Simulation summary

## TaAuCo (No. 194)
MACE-MPA-0 (machine-learned potential) results
lowest optical phonon at the zone centre (negative if imaginary): 50.67 cm⁻¹

## ellisite (Tl3AsS3)
DFT (PBEsol) results
volume: 26 Å³/atom
observed: volume 26.41 Å³/atom (diffraction)

## Cu5Ag (No. 187)
DFT (PBEsol) results
remark: doubtful
density of states within about 0.2 eV of the Fermi level: 0.319 states/eV per atom

## CdGaAlSeS2Te (No. 1)
HISS results
lowest optical phonon at the zone centre (negative if imaginary): 62.93 cm⁻¹